Computed values

tetragonal Ti2CO2 (I-4m2), P = 8 GPa
functional: MACE-MPA-0 (machine-learned potential)
remark: without LO-TO splitting
highest phonon wavenumber at q = 0 (without LO–TO splitting): 611 1/cm

YCrO3 (Pnma), +3.6% shear strain between [100] and [001]
functional: mBJ
remark: not the ground state
largest local magnetic moment (spin contribution): 2.731 μ_B
experimental value: YCrO3 (Pnma): ordered moment = 2.45 μB (for Cr, at 12 K, by neutron diffraction, on a powder)

rhombohedral Nb2CN (R-3m), -1% (10-10) biaxial strain
functional: DFT (LDA)
DOS within ~0.2 eV of EF: 0.318 states/eV per atom
mean Fermi speed: 7.352 10⁵ m/s

tetragonal BaTiO3 (P4mm), +0.5% uniaxial strain parallel to [100]
functional: optB86b-vdW
me*: 0.63 m_e
experimental value: unstrained BaTiO3 (P4mm): electron mass = 6.5 m_e

cubic PbNbO3 (Pm-3m), with the lattice vectors of BaNbO3
functional: DFT-PBE
DOS within ~0.2 eV of EF: 0.418 states/eV per atom

rhombohedral LaY4N5 (R-3m), +1% (0001) biaxial strain
functional: DFT-PBE
lowest optical phonon frequency at Γ (imaginary shown as negative): 27.62 1/cm

Ga2AsCl (Pmn21)
functional: DFT-PBEsol
lowest optical phonon frequency at Γ (imaginary shown as negative): 46.47 1/cm

tetragonal ordered SrHf0.5Ti0.5O3 (I4/m)
functional: DFT-PBE
me*: 0.76 m_e